DFT results

compound; space group; case; method; remark; result; experiment
β-Sn; I41/amd; -0.8% biaxial strain in the (100) plane; MACE-MPA-0 (machine-learned potential); without LO-TO splitting; highest optical phonon frequency at Γ 111 cm⁻¹; unstrained Sn (beta-Sn, body-centred tetragonal, I41/amd): highest zone-centre phonon = 125.1 cm⁻¹ (300 K, Raman scattering)
Cu₂SnTe₃; Imm2; +2% equibiaxial strain in (010); HSE06; doubtful; computed lowest direct band-gap energy E_dir 0.258 eV; -
Hg₂AlBiO₆; R3; -; HSE06; -; computed lowest direct band-gap energy E_dir 1.274 eV; -
Li2MgI4; Cmmm; -; r2SCAN+D3(BJ); without LO-TO splitting; highest optical phonon frequency at Γ 300 cm⁻¹; -
ordered TlOCl₀.₅Br₀.₅; Pmm2; -; rev-vdW-DF2; -; computed bandgap 0.71 eV; -
BaCdPt₂In; F222; -; HSEsol; -; electronic DOS in a window of about ±0.2 eV centered on the Fermi energy 0.384 states/eV per atom; -
Sc4SiSe3; I4/mmm; +2% uniaxial strain along [100], other dimensions held; r2SCAN; -; min. optical phonon freq. at Γ (imag. as negative) 99.45 cm⁻¹; -
Pd₄Si; Cmmm; -; r2SCAN; -; computed bandgap 0.00 eV; -
ZrSiNbN₃; P3m1; -; PBEsol+DMFT; -; "maximum dynamically screened moment of a d shell in the paramagnetic state 0.099 μB; largest equal-time local magnetic moment of any d shell 1.613 μB; quasiparticle mass renormalization 1.058"; -
Sc₂Co₃Ga; R-3m; under 2.5 GPa pressure; optPBE-vdW; -; min. optical phonon freq. at Γ (imag. as negative) 94.30 cm⁻¹; -
Zn₄HfSn₃O₁₂; P-1; -; PBEsol; -; θD^el 500.8 K; -
Pt₂Si; I4/mmm; uniaxial strain ε = +1% along [001]; PBEsol; -; average volume per atom 15.4 Å³ per atom; unstrained Pt2Si (I4/mmm): volume = 15.49 Å³/atom (diffraction)
Ru₃CdAl₄; Pmmm; -; TM; -; computed bandgap 0.00 eV; -
Al₃Ni₂; Immm; -2% equibiaxial strain in (100); PET-MAD-S 1.6 (machine-learned potential); -; "strain energy 7.379 meV atom⁻¹; mean biaxial stress (tension positive) -4.620 GPa"; -
AgCl₃; R-3m; -; BEEF-vdW; -; computed bandgap 0.80 eV; -
MgGeSe₂; P-3m1; -; PET-OMAD-S (machine-learned potential); -; min. optical phonon freq. at Γ (imag. as negative) 72.42 cm⁻¹; -